Li3TaO4 in C2/m, -1% biaxial strain in the (001) plane | HSE06 hybrid DFT | theoretical direct band gap: 4.028 eV [measured: unstrained Li3TaO4 (alloy, Fm-3m): smallest direct gap 4.95 eV (diffuse reflectance)]
ordered Ge0.25Si0.75 in C2/m, No. 12, fixed SnSi3 cell | GGA-PBEsol | theoretical VBM–CBM gap: 0.58 eV
Mg2Bi2S4BrCl in Cm, No. 8 | B3LYP+SOC | cell volume per atom: 25.5 A^3/atom
LuZr4 in I4/m, No. 87 | r2SCAN+SOC | cell volume per atom: 24.1 A^3/atom
AlRu in P4/mmm, No. 123 | BEEF-vdW | cell volume per atom: 13.6 A^3/atom [measured: AlRu (Pm-3m): volume 13.39 Å³/atom (diffraction)]
CuAlGaO4 in Imma, No. 74 | GGA-PBEsol (remark: doubtful: the cell and its end members may not have kept one structure) | excess enthalpy over a mechanical mixture of Fd-3m CuAl2O4 and Fd-3m CuGa2O4: 4.800 meV per atom
Zn4Se2STe in Pm, No. 6 | DFT-LDA | cell volume per atom: 21.4 A^3/atom
PdCu2Al in P4/mmm, No. 123 | MS2 (remark: doubtful: it includes the strain energy of another functional's geometry) | formation energy from the elements: -0.42 eV atom⁻¹
Li6AsBi in P-6m2, No. 187 | PET-OMat-S (machine-learned potential) | cell volume per atom: 18.6 A^3/atom
Rb4OBrI in I4mm, on the lattice of K4OBrI | GGA-PBEsol | lowest zone-centre optic mode frequency (negative when imaginary): 33.26 1/cm
MgAuZn2 in I4/mmm, No. 139 | HSE12 | theoretical VBM–CBM gap: 0.00 eV
K2CaCdSb2 in P-4m2, No. 115, +2.4% strain along [100], no Poisson relaxation | PET-MAD-S 1.6 (machine-learned potential) | energy difference ΔE with respect to the unstrained lattice: 2.729 meV per atom | σ (uniaxial, tension positive): 1.046 GPa
wurtzite BP, +1.5% biaxial strain parallel to (10-10) | TM | energy difference ΔE with respect to the unstrained lattice: 7.098 meV per atom | mean in-plane stress σ∥ (positive = tensile): 6.569 GPa
LaScRh in P4/nmm, No. 129 | WC | density of states within about 0.2 eV of the Fermi energy: 1.205 states/eV per atom
Lu3Zr in Pm-3m, on the lattice of Sc3Zr | GGA-PBEsol | density of states within about 0.2 eV of the Fermi energy: 1.043 states/eV per atom | average electron speed at the Fermi level: 3.413 10⁵ m/s | ħω_p (directional average): 3.843 eV | direction-averaged resistivity scaling figure of merit (ρ0λ): 12.80 10⁻¹⁶ Ω m²
W2CrFe in Fm-3m, on the lattice of Ta2CrFe | HSE06 hybrid DFT | magnetization M: 0.58 μ_B/atom
BaTiO3 in Amm2, +1.5% shear strain between [001] and [010] | DFT-LDA | theoretical VBM–CBM gap: 2.03 eV [measured: BaTiO3 (P4mm): band gap 3.2 eV (undoped)]
ordered Ti0.25Hf0.25Zr0.5 in P4/mmm, No. 123 | PET-OMat-S (machine-learned potential) (remark: without LO-TO splitting) | ω_max(Γ): 171 1/cm
YZn2AlSi in Imm2, No. 44 | r2SCAN meta-GGA | formation energy from the elements: -0.44 eV atom⁻¹
CsRbCdBe2O4 in Cm | MACE-MPA-0+D3(BJ) (machine-learned potential) | cell volume per atom: 14.3 A^3/atom
ordered Sr0.25Ca0.75Ag2 in Cm, No. 8 | SevenNet-l3i5 (machine-learned potential) | formation energy from the elements: -0.30 eV atom⁻¹
CuPd2In in Fm-3m | HSE06 hybrid DFT (remark: without LO-TO splitting) | ω_max(Γ): 182 1/cm
Hf3ZrN in Pm-3m | BEEF-vdW | density of states within about 0.2 eV of the Fermi energy: 0.887 states/eV per atom
LiCaAs in P4/nmm | evGW0@r2SCAN | theoretical VBM–CBM gap: 2.09 eV